cubic VN [#225], at 9 GPa by PBEsol (remark: doubtful) => C11 782.8 GPa [experiment: VN (cubic, Fm-3m): C11 = 530 GPa (epitaxial single-crystal film on MgO(001), 1.2 um thick, SAW velocity directional variation)]
ZnSiN2 [R3m] by PBEsol => directionally averaged hole effective mass (harmonic mean) 0.533 m_0
monoclinic GeSi₅ [#8], +1.2% biaxial strain in the (001) plane by PBEsol => calculated band-gap energy 0.33 eV
trigonal GaAlSb₂ [#156] by PBE+D3 => formation energy from the elements -0.15 eV/atom
SrAl2ZrO6 [R32] by LDA => mean atomic volume 9.9 Å³ per atom
tetragonal GaAlAs₂ [#115] by PBEsol => mass per unit volume 4.484 g/cm^3, average nearest-neighbor distance ⟨dNN⟩ 2.456 Å, lattice parameter a 4.016 Å, unit cell dimension c 11.32 Å, average of the 4 shortest interatomic distances from the As site 2.457 Å
tetragonal Rb₂CdF₂Cl₂ [#123] by PET-MAD-S 1.6+D3(BJ) (machine-learned potential) => mean atomic volume 26.7 Å³ per atom
pyrochroite H2MnO2 [P-3m1] by rev-vdW-DF2 (remark: not the ground state; without LO-TO splitting) => highest Γ-point phonon frequency 3607 cm-1 [experiment: highest zone-centre phonon = 3625 cm⁻¹ (powder, 295 K, infrared absorption)]